DFT results

Within MACE-MPA-0+D3(BJ) (machine-learned potential), Y2InGaS6 [P-6m2] is found to have a volume per atom of 23.4 Å³ per atom.

Cd2TiGeO6 [R3] was studied in PBE, where its volume per atom equals 12.1 Å³ per atom.

Within PBEsol, LuMnHg2 [P4/mmm] (+1% biaxial strain in the (100) plane) is found to have a volume per atom of 20.2 Å³ per atom.

Within SevenNet-l3i5 (machine-learned potential), Pd2Ni2GeSi3 [Pm] is found to have a volume per atom of 14.0 Å³ per atom.

Within SevenNet-0 (machine-learned potential), ordered CoGe0.25Si0.75 [R3] ((0001) in-plane biaxial strain of -0.75%) is found to have a volume per atom of 11.2 Å³ per atom.

CoNi2Cu [P2/m] (-1.2% biaxial strain in the (010) plane) was studied in PBEsol, where its volume per atom equals 10.4 Å³ per atom.

Fe2P-type barium chloride was studied in PBE+D3(BJ), where its volume per atom equals 28.8 Å³ per atom. Experimentally, BaCl2 (Fm-3m) has a volume of 32.95 Å³/atom (diffraction).

Within PBE, open-framework silicon (Si24) ((100) in-plane biaxial strain of -3%) is found to have a volume per atom of 21.0 Å³ per atom. Measurements on unstrained Si (Fd-3m) find a volume of 20.02 Å³/atom (diffraction).

SnGeSi4O12 [C2] (under an applied pressure of 2 GPa) was studied in PBE, where its volume per atom equals 13.2 Å³ per atom.

Tl2CrMnCl6 [P4/mmm] (-3% axial strain in the [100] direction) was studied in PET-OMat-S (machine-learned potential), where its volume per atom equals 25.1 Å³ per atom.

Ba2Cu2PSb [P-6m2] ((0001) in-plane biaxial strain of +3%) was studied in PET-OMAD-S (machine-learned potential), where its volume per atom equals 26.3 Å³ per atom.

Within MACE-MPA-0 (machine-learned potential), ordered Hf0.75Zr0.25O2 [Cmmm] (under an applied pressure of 10 GPa) is found to have a volume per atom of 10.6 Å³ per atom.

Within PET-OMat-S (machine-learned potential), CoNi4Si10 [R-3m] is found to have a volume per atom of 13.2 Å³ per atom.

Within r2SCAN, ordered Zr0.75Hf0.25O2 [Pmm2] (+3% axial strain in the [001] direction) is found to have a volume per atom of 11.5 Å³ per atom.

Within PBEsol, PbSi3C3Sn [Cm] is found to have a volume per atom of 15.3 Å³ per atom.

CdZnSSe [Pmm2] was studied in Stillinger-Weber (force field), where its volume per atom equals 23.7 Å³ per atom.

Within r2SCAN+D3(BJ), NbW3Se8 [Pmm2] (-1% uniaxial strain along [100]) is found to have a volume per atom of 20.7 Å³ per atom.

BaCrSb2 [I4/mmm] (+2.4% axial strain in the [100] direction) was studied in PBE, where its volume per atom equals 30.5 Å³ per atom.

Within LDA, SrCdAsF [P4/nmm] is found to have a volume per atom of 19.5 Å³ per atom.

Within PBEsol, HgMnSe2 [P3m1] is found to have a volume per atom of 26.5 Å³ per atom.

beta-indium monoselenide was studied in PET-OMat-S+D3(BJ) (machine-learned potential), where its volume per atom equals 29.5 Å³ per atom.

Within PBE, B2 CoFe [Pm-3m] is found to have a volume per atom of 11.6 Å³ per atom. Measurements on CoFe (Pm-3m) find a volume of 11.66 Å³/atom (diffraction).

ThOS [P4/nmm] was studied in PBEsol, where its volume per atom equals 17.3 Å³ per atom. As measured, it has a volume of 17.66 Å³/atom (diffraction).

WC-type niobium nitride (+2% axial strain in the [0001] direction) was studied in PBEsol, where its volume per atom equals 10.7 Å³ per atom. In the lab, unstrained NbN (P-6m2) shows a volume of 10.44 Å³/atom (diffraction).

ScIn3O6 [R3] ((0001) in-plane biaxial strain of +3%) was studied in PET-OMat-S (machine-learned potential), where its volume per atom equals 13.4 Å³ per atom.

Within PET-OMat-S (machine-learned potential), NiSbS4 [P2/m] (remark: doubtful: it relaxed to a cell whose proportions differ from the given one's by over 8%) is found to have a volume per atom of 21.3 Å³ per atom.

Within rev-vdW-DF2, ordered Zr0.25Ti0.75O2 [P-4m2] ((110) in-plane biaxial strain of -1.2%) is found to have a volume per atom of 12.1 Å³ per atom.

HgSiN2 [I-42d] (at 2.5 GPa) was studied in PET-OMat-S (machine-learned potential), where its volume per atom equals 12.4 Å³ per atom.

Within SevenNet-l3i5 (machine-learned potential), Ba2Zr2SSe5 [Amm2] is found to have a volume per atom of 28.8 Å³ per atom.

Within PBEsol, Co2Si [P63/mmc] is found to have a volume per atom of 10.3 Å³ per atom. In the lab, Co2Si (Pnma) shows a volume of 10.89 Å³/atom (diffraction).

ZrPtSi2 [Pmc21] (-2% axial strain in the [010] direction) was studied in PBEsol, where its volume per atom equals 16.2 Å³ per atom.

Co3NiSi8 [Pmmm] (+3% axial strain in the [001] direction) was studied in PBE, where its volume per atom equals 13.0 Å³ per atom.